First-principles data

* ZnGeSe2 in R3m: DFT (LDA) calculated minimum direct band gap 1.044 eV
* TaAl4 in R-3m: r2SCAN+SOC average DOS within approximately ±0.2 eV of the Fermi level 0.437 states/eV per atom
* CsTiO6I in P312, -3% biaxial strain in the (0001) plane, other dimensions held: DFT-PBEsol static dielectric constant ε0 9.8
* K2H2SSe in Pm: revPBE0 calculated minimum direct band gap 4.973 eV
* GeTe2 (germanium ditelluride) in P41212: PET-MAD-S 1.6 (machine-learned potential) cell volume per atom 34.6 Å³ per atom
* TaNb2Cr2Mo in Cmmm, +2.4% biaxial strain in the (010) plane: DFT-HSE06 (remark: without LO-TO splitting) highest Γ-point phonon frequency 250 cm^-1
* InGa2N2As in Imm2, -0.75% biaxial strain in the (001) plane: MS-PBEl average DOS within approximately ±0.2 eV of the Fermi level 0.150 states/eV per atom, strain energy per atom 0.604 meV per atom, avg. in-plane stress (+ = tension) -0.901 GPa
* MgZr4Ag in P4/mmm: DFT-PBEsol cell volume per atom 21.4 Å³ per atom
* ScLiO2 in R-3m: rigid-ion Morse (force field) cell volume per atom 12.9 Å³ per atom
* Hf2PtSe2S2Te2 in Cm: r2SCAN+D3(BJ) average distance d_avg from Se to the 3 nearest atoms 2.606 Å, average distance d_avg from S to the 3 nearest atoms 2.501 Å
* fcc Ir in Fm-3m, +0.8% biaxial strain in the (111) plane: DFT-r2SCAN basal-plane resistivity scaling figure of merit (ρ0λ) 3.735 10⁻¹⁶ Ω m², out-of-plane (c-axis) ρλ product 3.816 10⁻¹⁶ Ω m², strain energy per atom 4.494 meV per atom, avg. in-plane stress (+ = tension) 6.198 GPa
* Mn2AlSi2 in P-3m1: MACE-MPA-0 (machine-learned potential) (remark: not the ground state) elastic stiffness c44 30.36 GPa, VRH Poisson's ratio 0.325, isotropic aggregate VP 6.502 km s⁻¹, speed of sound (shear waves, polycrystal) 3.314 km s⁻¹, ΘD (elastic) 462.6 K
* delafossite PdCoO2, +2.4% shear strain between [11-20] and [0001]: DFT-r2SCAN resistivity ρ at 300 K 4.9 micro-ohm cm [experiment: unstrained PdCoO2 (R-3m): resistivity 1070 μΩ cm (single crystal, along c, 300 K)]
* RhAl3 in Pm-3n: PBEsol+DMFT maximum PM-phase persistent d-shell moment 0.029 μB, maximum equal-time d-shell moment 1.147 μB, quasiparticle mass renormalization 1.042
* GeSiCSn in Cc: DFT-HSE06 length of lattice vector a 7.491 Å, unit-cell edge length b 7.491 Å, cell parameter along the c axis 6.155 Å, mass density 5.419 g/cc, average nearest-neighbor distance 2.116 Å, β (conventional cell) 124.8 °
* Nb4VCrC2N4 in Cm: DFT-PBEsol compression modulus 322 GPa
* ScZrSnC in P63mc: DFT-PBEsol (remark: without LO-TO splitting) highest Γ-point phonon frequency 534 cm^-1
* Ca2ZrSnN4 in P2/m: vdW-DF-cx (remark: without LO-TO splitting) highest Γ-point phonon frequency 608 cm^-1
* W5Cr in P4/mmm: DFT-HSE06 average DOS within approximately ±0.2 eV of the Fermi level 0.345 states/eV per atom, Voigt–Reuss–Hill shear modulus 164.6 GPa, Hill-averaged Young's modulus 421.9 GPa, elastic stiffness c11 573.3 GPa, elastic stiffness c12 188.5 GPa, elastic stiffness c13 198.1 GPa
* InSeO3F in P21/m: DFT-PBEsol cell volume per atom 14.9 Å³ per atom
* WSe2O in P4/mmm: MN12-L average DOS within approximately ±0.4 eV of the Fermi level 0.324 states/eV per atom
* Cs2MgCdAsP in I212121: DFT-PBEsol electron effective mass 0.21 m_0
* NaLi5O6 in Cm: DFT-r2SCAN electron effective mass 1.25 m_0
* RaB2H6 in R3m: DFT-r2SCAN (remark: without LO-TO splitting) highest Γ-point phonon frequency 2318 cm^-1
* SnGe2SiO8 in Cmmm: PET-OMAD-S (machine-learned potential) (remark: without LO-TO splitting) highest Γ-point phonon frequency 828 cm^-1
* BiF3 (bismuth(III) fluoride) in Cmcm: HSE06+D3 length of lattice vector a 3.804 Å, unit-cell edge length b 7.934 Å, cell parameter along the c axis 7.255 Å, mass density 8.068 g/cc, average nearest-neighbor distance 2.292 Å [experiment: BiF3 (cubic, Fm-3m): density 8.3 g/cm³ (298 K)]
* Sb4S5Te in C2/m: DFT-r2SCAN mass density 3.704 g/cc, average nearest-neighbor distance 2.527 Å, length of lattice vector a 21.11 Å, unit-cell edge length b 4.003 Å, cell parameter along the c axis 8.321 Å, mean Sb-site bond distance (CN = 6) 2.921 Å
* InGaB2N4 in I-42m: HLE17 hole effective mass (harmonic mean over directions) 0.537 m_0
* ZrNi2Si2 in I4/mmm, -2.25% biaxial strain in the (110) plane, other dimensions held: r2SCAN+rVV10 average DOS within approximately ±0.2 eV of the Fermi level 0.522 states/eV per atom, strain energy per atom 20.25 meV per atom, avg. in-plane stress (+ = tension) -11.35 GPa
* VPdNi2Ge2 in P4mm: DFT-HSE06 lowest optical-branch frequency at the BZ center (negative for an imaginary mode) 97.28 cm^-1
* HfTi4S4Se6 in P3m1, -1.2% uniaxial strain along [1-100]: v2-sregTM average DOS within approximately ±0.4 eV of the Fermi level 0.312 states/eV per atom
* Zr3Au6Fe2Co in C2/m: DFT-PBEsol cell volume per atom 16.0 Å³ per atom